r2SCAN+rVV10 predicts that Li<sub>5</sub>AlSi<sub>2</sub>O<sub>8</sub> in Pc, No. 7 has a cell volume per atom of 10 A^3/atom.

r2SCAN predicts that Mo<sub>3</sub>Mn<sub>3</sub>B<sub>8</sub> in Pmm2, No. 25 has a cell volume per atom of 9 A^3/atom.

r2SCAN gives a dilute Nb solute in GaTi3N2 in P63/mmc an enthalpy of solution of Nb of -0.25 eV, a Nb dissolution enthalpy under solute-saturated conditions of 0.47 eV and a volume change per Nb solute atom of 1.2 Å³.

r2SCAN+U gives Nb<sub>8</sub>WMo<sub>7</sub>O<sub>32</sub> in Fmm2, No. 42 a modulus of rigidity (G) of 75 GPa and a Young's modulus E of 199 GPa.

r2SCAN predicts that the (001) surface of ZrNb<sub>2</sub> in I4/mmm, No. 139 (slab: large) has a DFT-r2SCAN adsorption energy of atomic hydrogen of -0.824 eV.

r2SCAN+U predicts that Mn3WO6 in R-3 has an energy gain of noncollinear order over the lowest collinear state of 0.8 meV per magnetic atom, a frozen-geometry noncollinear (NCL) energy gain of 1.0 meV per magnetic atom, a stabilisation energy of non-coplanar magnetic order with respect to the lowest-energy planar or collinear order of 0.0 meV per magnetic atom, a stabilization energy of the most stable spin configuration found, collinear or not, relative to the trial's own configuration of 1.5 meV per magnetic atom, an angle between the nearest non-collinear spins of 120 ° and a net moment per magnetic atom from an unconstrained noncollinear calculation of 0.00 Bohr magnetons.

r2SCAN+rVV10 predicts that KSc<sub>3</sub>Se<sub>4</sub> in P6<sub>3</sub>/mmc, No. 194 has an incompressibility of 62 GPa.

the study of a defect (r2SCAN+rVV10, against HSE06's band edges) predicts that a Co<sub>In</sub> center in In<sub>2</sub>SbAs in P-4m2, No. 115 has a defect formation energy (DFE) with E<sub>F</sub> at the center of the band gap, under defect-favoring growth conditions of 1.47 eV.

r2SCAN predicts that Na<sub>3</sub>CuO<sub>2</sub> in Ibam, No. 72 has a crystal density of 3.39 g/cm³, an energy relative to competing phases of 7 meV/atom and a cohesive energy per atom of 3.37 eV per atom.

r2SCAN+rVV10 gives Li<sub>2</sub>MnI<sub>6</sub> in R-3, No. 148 a sliding barrier ΔE<sub>slide</sub> of 1.52 meV Å⁻² and a barrier height for layer gliding (at the higher-barrier gap where there are two) of 1.52 meV Å⁻².

r2SCAN predicts that the (212) surface of VCrIr<sub>2</sub> in P4/mmm, No. 123 has a work function Φ of 4.5 eV.

a Pourbaix diagram (r2SCAN+U, with tabulated energies of ions and oxides) gives Zn<sub>15</sub>CoW<sub>8</sub>O<sub>32</sub> in P1, No. 1 (pH: 7) a Pourbaix decomposition energy at pH 7 and 1.23 V of 0.57 eV per atom, a dissolved plus gaseous atom fraction on an O- and H-free basis (pH = 7, E = 1.23 V) of 94 % and a Pilling–Bedworth ratio for the O-containing solids formed at pH 7 and 1.23 V of 0.0.

r2SCAN predicts that the (001) surface of ZrTaN in P4/nmm, No. 129 (remark: on (001), with the saddle 0.50 eV below the gas) has an E<sub>a</sub>(H<sub>2</sub>O(g) dissociative adsorption, r2SCAN) of 0.00 eV.

r2SCAN predicts that Cu<sub>3</sub>AuIn in Pnma, No. 62 has a cell volume per atom of 15 A^3/atom.

r2SCAN predicts that MAX-phase Nb<sub>2</sub>GeC has a crystal density of 7.82 g/cm³, an energy relative to competing phases of -8 meV/atom, a cohesive energy per atom of 6.67 eV per atom and an electronic DOS g(E<sub>F</sub>) of 0.33 per eV per atom. As measured, it has a density of 7.7 g/cm³ (theoretical density from lattice parameters).

r2SCAN predicts that L10 NiPt in P4/mmm has a crystal density of 16.06 g/cm³, an energy relative to competing phases of -14 meV/atom, a cohesive energy per atom of 5.30 eV per atom and an electronic DOS g(E<sub>F</sub>) of 1.01 per eV per atom.

r2SCAN+rVV10 gives α-SnTe a magnetization M of 0.0 μB per atom.

r2SCAN+rVV10 predicts that the (110) surface of ThWB<sub>4</sub> in Cmmm, No. 65 has a surface energy of 2.5 J/m2.

r2SCAN gives the (101) surface of Co<sub>14</sub>Pt in P4<sub>2</sub>/mnm, No. 136 a work function Φ of 4.4 eV.

HSE06 gives Ag<sub>8</sub>RhV<sub>7</sub>F<sub>48</sub> in R-3, No. 148 a computed bandgap energy of 0.7 eV.

r2SCAN+rVV10 gives the (010) surface of Ba<sub>4</sub>Cu in Cmce, No. 64 a work function Φ of 2.4 eV.

the study of a defect (r2SCAN, against HSE06's band edges) predicts that a N<sub>Se</sub> center in Ag<sub>2</sub>Ga<sub>2</sub>Se<sub>3</sub>S in C2, No. 5 has a defect formation energy (DFE) with E<sub>F</sub> at the center of the band gap, under defect-favoring growth conditions of 2.54 eV.

r2SCAN predicts that Hf5Al2C3 in R-3m has an incompressibility of 156 GPa.

HSE06 predicts that Y<sub>15</sub>Bi<sub>16</sub>MoO<sub>48</sub> in R3, No. 146 has a computed bandgap energy of 2.2 eV.

r2SCAN predicts that Zn<sub>2</sub>Mn<sub>2</sub>Nb<sub>2</sub>O<sub>9</sub> in P-3c1, No. 165 has a modulus of rigidity (G) of 48 GPa and a Young's modulus E of 132 GPa.

r2SCAN+rVV10 predicts that Cu<sub>2</sub>MgSiS<sub>4</sub> in I-42m, No. 121 (remark: with most of the surface rearranged) has a proportion of the equilibrium crystal habit covered by {001} faces of 23 %.

r2SCAN gives Y<sub>2</sub>Rh<sub>2</sub>Si in Immm, No. 71 an incompressibility of 115 GPa.

r2SCAN predicts that Na2Ti4O9 in C2/m (remark: without LO-TO splitting) has a highest-frequency Γ mode without LO–TO splitting of 942 1/cm.

r2SCAN, against HSE06's band edges predicts that a Mn<sub>Al</sub> center in Zn<sub>2</sub>AlO<sub>2</sub>N in Cmc2<sub>1</sub>, No. 36 has a donor transition level below the conduction band minimum of 1.32 eV, a depth of the deepest Mn level of 1.32 eV and an E<sub>A</sub> − E<sub>V</sub> of 3.15 eV.

r2SCAN+U predicts that a neutral v<sub>Mn</sub> center in MgMnTi(PO<sub>4</sub>)<sub>3</sub> in Cc, No. 9 (Mn-rich growth conditions) has a formation energy E<sub>f</sub> of 8.4 eV.

r2SCAN predicts that Sc<sub>16</sub>Ge<sub>15</sub>MoO<sub>56</sub> in R-3m, No. 166 has an E<sub>form</sub> of -2.8 eV per atom.

r2SCAN+rVV10 predicts that BiSnO<sub>2</sub>Cl in I4mm, No. 107 has a magnetization M of 0.0 μB per atom.